Simulation summary

Al2Ti in Immm by PET-OMat-S (machine-learned potential) → atomic volume 16.3 A^3/atom; vs observed: Al2Ti (Cmmm): volume 16.09 Å³/atom (diffraction)
β-Sn in I4_1/amd, #141, at 2 GPa by DFT-PBE → D(E) averaged from about 0.2 eV below to about 0.2 eV above E_F 0.478 states/eV per atom, ⟨v_F⟩ 12.73 10⁵ m/s, Drude plasma energy ħω_p averaged over directions 9.117 eV, intraband plasma frequency ω_p (E ∥ ab) 9.412 eV, c-axis Drude plasma frequency 8.495 eV, mean ρ_0 × λ over crystal directions 8.258 10⁻¹⁶ Ω m²
Au2Lu in I4/mmm, #139 by DFT-r2SCAN → ρ_0λ within the basal plane 16.62 10⁻¹⁶ Ω m², ρ_0 × λ (∥ c) 13.96 10⁻¹⁶ Ω m²
Zn2STe in R3m by GLLB-SC → electron effective mass 0.16 m_0
shandite-type Ni3Sn2S2 in R-3m by DFT-PBEsol → intrinsic resistivity at 300 K 42.7 μΩ cm; vs observed: resistivity 40 μΩ cm (polycrystal, 98% dense, 300 K, Linseis LSR3-800)
CaH2 in Fm-3m, #225 by revTPSS → E_form -0.65 eV/atom; vs observed: CaH2 (orthorhombic, Pnma): formation enthalpy -181.5 kJ/mol
delta-Ni2Al3 in P-3m1, #164, at 2 GPa by DFT-PBEsol → D(E) averaged from about 0.2 eV below to about 0.2 eV above E_F 0.260 states/eV per atom, Drude plasma energy ħω_p averaged over directions 5.421 eV, intraband plasma frequency ω_p (E ∥ ab) 5.809 eV, c-axis Drude plasma frequency 4.548 eV, mean ρ_0 × λ over crystal directions 13.29 10⁻¹⁶ Ω m², ρ_0λ within the basal plane 11.62 10⁻¹⁶ Ω m²
antifluorite Rb2O in Fm-3m by DFT-PBEsol → atomic volume 24.9 A^3/atom; vs observed: volume 25.52 Å³/atom (diffraction)
magnesite (MgCO3) in R-3c, #167 by DFT-PBEsol → atomic volume 9.3 A^3/atom; vs observed: volume 9.31 Å³/atom (diffraction)
Heusler InPt2Sc by DFT-PBEsol → D(E) averaged from about 0.2 eV below to about 0.2 eV above E_F 0.451 states/eV per atom, ⟨v_F⟩ 7.488 10⁵ m/s
C15 V2Ta in Fd-3m, #227, at 2 GPa by DFT-r2SCAN → atomic volume 14.8 A^3/atom; vs observed: V2Ta (Fd-3m) at ambient pressure: volume 15.29 Å³/atom (diffraction)
Mg4Te3Se in Cm, #8 by PET-OMAD-S (machine-learned potential) → shear modulus (VRH average) 11.57 GPa, polycrystalline Young's modulus (Hill) 31.40 GPa, highest phonon frequency at q = 0 for the cell used in the calculation 281.6 cm-1, ΔH_mix relative to MgTe (P63mc) and MgSe (P63mc) 13.21 meV per atom, ν_VRH 0.357, speed of sound (longitudinal, polycrystalline) 3.748 km s⁻¹
antifluorite K2Te, +2% biaxial strain in the (001) plane by GW (G0W0@PBEsol) → theoretical smallest valence-to-conduction band gap at the same k-point 3.614 eV
HfPtSi in F-43m, +2.4% biaxial strain in the (001) plane, other dimensions held by HSE06@PBE → theoretical energy gap 1.33 eV
ZnCd2Te3 in I-4m2, #119 by DFT (LDA) → atomic volume 30.9 A^3/atom
delafossite GaCuO2, +3.6% uniaxial strain along [0001] by DFT-PBEsol → cell parameter a 2.944 angstrom, lattice constant c 17.76 angstrom, mass density 6.175 g/cm^3, mean nearest-neighbour (NN) spacing 1.925 angstrom, minimum distance from O to its nearest neighbors 1.899 angstrom, longest O–X distance (X = first-shell neighbor) 2.004 angstrom; vs observed: unstrained GaCuO2 (R-3m): density 6.034 g/cm³ (X-ray); unstrained GaCuO2 (delafossite, R-3m): a = 2.98 Å
Li3As in P63/mmc, +2% uniaxial strain along [0001] by PBEsol+D3(BJ) → energy difference ΔE with respect to the unstrained lattice 1.583 meV per atom, σ (uniaxial, tension positive) 2.063 GPa
KMgH3 in Pm-3m, -2.25% uniaxial strain along [111] by PBE+D3(BJ) → theoretical energy gap 2.68 eV
antifluorite Li2Te in Fm-3m, #225 by PBE0@PBE → theoretical smallest valence-to-conduction band gap at the same k-point 4.713 eV
ZnSe, -2% uniaxial strain along [001] by GW (G0W0@PBE) → theoretical energy gap 2.32 eV; vs observed: unstrained ZnSe (F-43m): band gap 2.7 eV (bulk)
CaAl2Si2-type Mg2BaAs2 in P-3m1, #164 by PET-MAD-S 1.6 (machine-learned potential) → lattice thermal conductivity at 300 K, averaged over x, y and z 5.429 W/m-K, phonon thermal conductivity perpendicular to the c-axis at 300 K 5.753 W/m-K, lattice contribution to the c-axis thermal conductivity at 300 K 4.781 W/m-K, orientation-averaged phonon thermal conductivity at 300 K for isotopically pure material 5.490 W/m-K
wurtzite LiI by DFT (LDA) (remark: without LO-TO splitting) → highest phonon wavenumber at q = 0 (without LO–TO splitting) 328 cm-1; vs observed: LiI (Fm-3m): highest zone-centre phonon 144 cm⁻¹ (film, far-infrared transmission)
Nb by GFN1-xTB (tight binding) → atomic volume 19.1 A^3/atom; vs observed: volume 18.07 Å³/atom (diffraction)
Ti2CSn MAX phase in P63/mmc by DFT-PBEsol → D(E) averaged from about 0.2 eV below to about 0.2 eV above E_F 0.445 states/eV per atom